According to derived from AMSET without the carriers' screening of phonons (r2SCAN's bands fitted to HSE06's, with spin-orbit coupling), and from the phonons' Boltzmann equation (r2SCAN), RuTeSe (P213) has a p-type zT_max at 600 K with κ_lat extrapolated from 300 K of 0.316.
According to r2SCAN with the gap of HSE06, with independent particles, TaGa2Sr2SbO10 (P-1) has a film extinction coefficient at 193 nm of 0.40 and a film refractive index at 193 nm of 2.52.
According to DFT-r2SCAN, ZnAlAsS (Pmn21) has a magnetization M of 0.00 μB per atom.
According to the Boltzmann equation for a metal (r2SCAN, scaled by Ziman's formula, with PBEsol's spin-orbit correction), rock salt InTe (spin-orbit: if heavy) has a phonon contribution to the resistivity at 77 K from Ziman's formula with the r2SCAN functional and any spin-orbit coupling (SOC) correction of 5.45 micro-ohm cm.
At the DFT-PBEsol level, a (2 1 0)-oriented surface of IrMo3 (Pm-3n) shows a surface energy γ of 3.15 J/m^2.
According to DFT-PBEsol, eta-Al2NiTi3N has an electrical resistivity at 300 K of 81.0 micro-ohm cm.
Experiment gives ScLaO3 (Pnma) a volume of 13.31 Å³/atom (diffraction). According to DFT-r2SCAN, orthorhombic ScLaO3 (Pnma) has a volume per atom of 13.3 Å³/atom.
At the DFT-r2SCAN level, Hg5Ac2 (Ibam) shows a plasma frequency anisotropy ω_p,mid/ω_p,max along the principal axes of 0.97, a solar absorptance of a flat surface of 34 %, a visible light transmittance of a film 10 nm thick of 31 %, a localized surface plasmon resonance quality factor −ε_1/ε_2 at 633 nm of 0.62, a power reflection coefficient at 633 nm of 64 % and a reflectance contrast between polarisations at 633 nm of 5 points.
According to DFT-HSE06, Al2Te4O11 (P1) has a ΔE_f of -1.57 eV per atom.
At the DFT-r2SCAN level, a (1 1 1)-oriented surface of Cu3Pd4 (C2/m) shows a surface energy γ of 1.60 J/m^2.
At the phonons alone in PBEsol, at 300 K level, Ag3MgY2 (P-3m1) shows an electron MFP at room temperature of 2.74 nm.
According to r2SCAN+rVV10, V8MgO20 (Pm) has a B_0 of 58 GPa.
At the DFT-r2SCAN level, CsTh2P3O12 (C2/c) shows a volume per atom of 13.9 Å³/atom.
According to r2SCAN+rVV10, KSb2Se4 (P-1) has a lattice contribution to the thermal conductivity at room temperature, maximized over direction (Boltzmann equation, r2SCAN functional) of 0.84 W/m-K.
According to G0W0@r2SCAN, with spin-orbit coupling where it matters, averaged at 300 K, over all directions, wurtzite-derived TiZnN2 has an avg. m_h* at the G0W0 level of 1.69 m_e.
At the DFT-r2SCAN level, Cu3La4Sb8 (I-42m) shows a ΔE_f of -0.88 eV per atom.